[PW91] L10 iron platinum [No. 123]: calculated E_gap = 0.00 eV
[DFT-PBEsol] GeScInSe4 [No. 119], [001] axis strained uniaxially by -2%: lattice parameter a = 5.491 Å, lattice parameter c = 10.72 Å, ρ = 5.632 g/cm^3, mean nearest-neighbour (NN) spacing = 2.663 Å, shortest In nearest-neighbour distance = 2.725 Å, first-shell In bond distance (max.) = 2.746 Å
[PET-MAD-S 1.6 (machine-learned potential)] GeSn5N8 [No. 166]: c44 = 91.69 GPa, Poisson's ratio (Hill) = 0.261, Vickers hardness (empirical model) = 16.15 GPa, polycrystalline longitudinal sound velocity = 6.728 km s⁻¹, S-wave velocity of the polycrystalline material = 3.828 km s⁻¹, θD from the mean sound velocity = 543.8 K
[DFT (r2SCAN)] β-platinum(IV) oxide [No. 58], biaxial ε∥ = -2.4%, (001) plane (remark: without LO-TO splitting): highest Γ-point phonon frequency = 756 cm^-1; vs lab value: unstrained PtO2 (α, P-3m1): highest zone-centre phonon = 560 cm⁻¹ (Eg, highest of Raman-active modes only, Raman scattering)
[PET-OMat-S (machine-learned potential)] RuCoNi2Si8 [No. 10], (001) biaxial strain, ε∥ = -4.5%, ε⊥ = 0: E_strain = 64.66 meV/atom, average in-plane normal stress (+ tensile, − compressive) = -18.79 GPa
[DFT-PBEsol] Mo2CrN3 [No. 36], biaxial ε∥ = +1.2%, (001) plane: mean atomic volume = 9.3 A^3/atom
[DFT-PBE] molybdenum mononitride (MoN) [No. 186], under 8 GPa pressure: softest optical mode frequency at q = 0 (negative if unstable) = 83.89 cm^-1
[WC] cubic perovskite calcium zirconium oxide: mean atomic volume = 13.8 A^3/atom; vs lab value: volume = 12.99 Å³/atom (diffraction)
[DFT-PBEsol] TiSiC2 [No. 156], biaxial ε∥ = -0.75%, (0001) plane (remark: doubtful): average ε∞ = 14.27
[PBE+U] GdRuSn [No. 62]: lattice parameter a = 7.480 Å, lattice parameter b = 4.800 Å, lattice parameter c = 7.420 Å
[DFT-PBEsol] tantalum diselenide (TaSe2), freestanding sheet, εxx = +1.5%, other strain components zero, x ∥ shortest lattice vector: softest optical mode frequency at q = 0 (negative if unstable) = 133.4 cm^-1
[DFT (LDA)] Ga5Al3Se8 [P3m1]: calculated lowest direct bandgap = 1.149 eV
[DFT-PBE] B2 AuMg: lattice parameter a = 3.303 Å, ρ = 10.20 g/cm^3, mean nearest-neighbour (NN) spacing = 2.860 Å; vs lab value: a = 3.26 Å (CsCl type)
[DFT-PBE] half-Heusler IrMnSb, biaxial ε∥ = +1.5%, (111) plane: DOS within ~0.2 eV of EF = 0.593 states/eV per atom, average electron speed at the Fermi level = 4.195 10⁵ m/s, spin polarisation near the Fermi level = 20.62 %, largest on-site spin moment = 3.981 μ_B, E_strain = 4.812 meV/atom, average in-plane normal stress (+ tensile, − compressive) = 2.617 GPa
[BLYP+SOC] rock-salt aluminum antimonide, under 0.5 GPa pressure: DOS within ~0.2 eV of EF = 0.510 states/eV per atom, average electron speed at the Fermi level = 8.786 10⁵ m/s
[DFT (LDA)] InB3N3P [No. 25]: calculated lowest direct bandgap = 0.250 eV